Computed values

cubic CsFeSnF6 in F-43m, #216 by r2SCAN+U -> formation energy per atom -2.62 eV atom⁻¹
orthorhombic LaTe2S in Cmcm, #63 by optB86b-vdW -> formation energy per atom -1.35 eV atom⁻¹
orthorhombic Mn2InO4 in Imma, #74 by r2SCAN+rVV10 -> formation energy per atom -1.96 eV atom⁻¹
tetragonal Mg5Ni2Fe5O7 in P4/mmm, #123 by r2SCAN -> formation energy per atom -1.81 eV atom⁻¹
trigonal potassium hexafluorosilicate in P-3m1, #164 by r2SCAN -> formation energy per atom -3.42 eV atom⁻¹ [expt.: K2SiF6 (Fm-3m): formation enthalpy = -2956 kJ/mol (298 K)]
rhombohedral Mn2CrOsO6 in R3, #146 by r2SCAN+U -> formation energy per atom -1.87 eV atom⁻¹
monoclinic Ba2CoO4 in P21/c, #14 by PBE0 -> formation energy per atom -2.15 eV atom⁻¹
CsCaAlF6 in F-43m by PBE -> formation energy per atom -3.47 eV atom⁻¹
orthorhombic CaNiRh in Imma, #74 by r2SCAN -> formation energy per atom -0.33 eV atom⁻¹
K2PdI2Br4 in Imm2 by r2SCAN -> formation energy per atom -1.02 eV atom⁻¹
tetragonal barium copper sulfur fluoride in P4/nmm, #129 by r2SCAN -> formation energy per atom -2.28 eV atom⁻¹
cubic Li2ZnF4 in Fd-3m, #227 by r2SCAN -> formation energy per atom -2.90 eV atom⁻¹
monoclinic ordered Np2Se3.5S1.5 in Pm, #6 by r2SCAN+rVV10 -> formation energy per atom -1.48 eV atom⁻¹
CaSiO2(OH)2 in Fdd2 by r2SCAN+rVV10 -> formation energy per atom -2.39 eV atom⁻¹
cubic WFe4Al3 in Im-3m, #229 by r2SCAN -> formation energy per atom -0.11 eV atom⁻¹
orthorhombic Li4H(NH2)3 in Pmm2, #25 by HSE06 -> formation energy per atom -0.48 eV atom⁻¹
monoclinic CsFeTiO4 in Cm, #8 by r2SCAN+U -> formation energy per atom -2.44 eV atom⁻¹
monoclinic KLiCd3O4 in Cm, #8 by r2SCAN -> formation energy per atom -1.39 eV atom⁻¹
braggite (PdPt3S4) by r2SCAN+rVV10 -> formation energy per atom -0.49 eV atom⁻¹
monoclinic Rb2NaInF6 in C2/c, #15 by r2SCAN -> formation energy per atom -2.92 eV atom⁻¹
hexagonal Ta4AlC3 in P63/mmc, #194 by r2SCAN -> formation energy per atom -0.66 eV atom⁻¹
orthorhombic iron oxyfluoride in Pmn21, #31 by r2SCAN+rVV10 -> formation energy per atom -2.14 eV atom⁻¹
AlOCl in Pmmn by r2SCAN -> formation energy per atom -2.64 eV atom⁻¹ [expt.: formation enthalpy = -794.8 kJ/mol (powder, 298 K, solution calorimetry)]
hexagonal barium oxide in P63/mmc, #194 by PBE -> formation energy per atom -2.45 eV atom⁻¹ [expt.: BaO (NaCl type, Fm-3m): formation enthalpy = -553.5 kJ/mol (298 K)]
monoclinic LiBi2AuSe4 in C2/c, #15 by r2SCAN+rVV10 -> formation energy per atom -0.52 eV atom⁻¹
triclinic BaPtF5 in P-1, #2 by r2SCAN -> formation energy per atom -2.68 eV atom⁻¹
Bi2CdSe4 in R-3m by r2SCAN+rVV10 -> formation energy per atom -0.52 eV atom⁻¹
monoclinic AgCrP2Se6 in C2, #5 by r2SCAN+rVV10 -> formation energy per atom -0.35 eV atom⁻¹
rhombohedral Li4Fe3VO8 in R-3m, #166 by r2SCAN+U -> formation energy per atom -2.06 eV atom⁻¹
orthorhombic ScCrAl in Imma, #74 by PBE -> formation energy per atom -0.21 eV atom⁻¹
tetragonal Ti5PdSb2 in I4/mcm, #140 by PBE -> formation energy per atom -0.49 eV atom⁻¹
monoclinic Ba2PbTeO6 in C2/m, #12 by r2SCAN -> formation energy per atom -2.11 eV atom⁻¹